Simulation summary

BaZnAsF in P4/nmm, -0.8% uniaxial strain along [100] by PBEsol -> elastic strain energy 0.397 meV per atom, tension-positive uniaxial stress -0.774 GPa
SnSi7 in P-43m, on the lattice of GeSi7 by GFN1-xTB (tight binding) -> GH 38.04 GPa, VRH Young's modulus 101.3 GPa, c11 138.3 GPa, c12 80.86 GPa, c44 45.89 GPa, Poisson's ratio (Voigt–Reuss–Hill average) 0.331
Hf5CN4 in I4/m, No. 87 by PBE -> DOS near EF (about ±0.2 eV) 0.267 states/eV per atom
SrHfS3 in P3m1 by PBE -> harmonic mean of the directional hole effective masses 0.687 mₑ
Hf3Zr3Al6C10 in P3m1 by PET-OMAD-S (machine-learned potential) -> c44 167.9 GPa, Poisson's ratio (Voigt–Reuss–Hill average) 0.199, polycrystalline P-wave velocity 7.525 km s⁻¹, polycrystalline transverse sound velocity 4.614 km s⁻¹, θD^el 664.5 K
NbTiSr2O6 in P4/mmm, No. 123, under biaxial strain of +3% in the (001) plane, other dimensions fixed by PBEsol (remark: without LO-TO splitting) -> highest phonon wavenumber at q = 0 (without LO–TO splitting) 635 cm-1
NbTiSi2 in Cmmm, No. 65, (001) plane strained biaxially by +1.2% by PBEsol (remark: without LO-TO splitting) -> highest phonon wavenumber at q = 0 (without LO–TO splitting) 381 cm-1
W3GeSi5 in Cm, +1.5% shear strain between [001] and [010] by PBE -> average nearest-neighbour interatomic distance 2.610 Å, minimum first-shell distance around Si 2.600 Å, maximum first-shell Si–neighbour separation r_max 2.707 Å
LaMnZn2 in P4/mmm, -1.5% biaxial strain in the (001) plane by PBEsol -> DOS near EF (about ±0.2 eV) 0.748 states/eV per atom, average band velocity magnitude at EF 3.890 10⁵ m/s, spin polarization near the Fermi level -8.83 %, largest local magnetic moment (spin contribution) 3.319 μB, elastic strain energy 1.844 meV per atom, mean biaxial stress (tension positive) -1.051 GPa
MoSiC2 in P63mc, No. 186, (10-10) plane strained biaxially by -1% by PBEsol -> c 11.01 Å, density 5.412 g cm⁻³, average nearest-neighbour interatomic distance 1.914 Å, minimum first-shell distance around Si 1.866 Å, maximum first-shell Si–neighbour separation r_max 1.923 Å, strain perpendicular to the (10-10) plane 0.791 %
NdFeO3 in Pm-3m by PET-OMat-S (machine-learned potential) (remark: not the ground state) -> cell volume per atom 12.1 A^3/atom; vs experimental value: NdFeO3 (Pnma): volume 11.82 Å³/atom (293 K, diffraction)
InSbTe3 in R3m, No. 160 by PBE+D3(BJ) (remark: doubtful) -> DOS near EF (about ±0.2 eV) 0.170 states/eV per atom, basal-plane Drude plasma energy ħω_p 1.477 eV
NiCdSi2O6 in C2/c, No. 15 by HSEsol -> computed bandgap energy 4.08 eV
SnGaMnCr3 in P4mm, No. 99 by PET-OMat-S (machine-learned potential) -> GH 55.03 GPa, VRH Young's modulus 147.2 GPa, c11 256.4 GPa, c12 124.6 GPa, c13 132.1 GPa, c33 145.7 GPa
ScAlO3 in R3, R3 order with 71% unlike pairs by PBEsol (remark: doubtful) -> effective mass of electrons 1.42 mₑ
Pb7Sn5Si4 in P3m1, No. 156 by PET-OMAD-S (machine-learned potential) -> formation enthalpy 0.31 eV atom⁻¹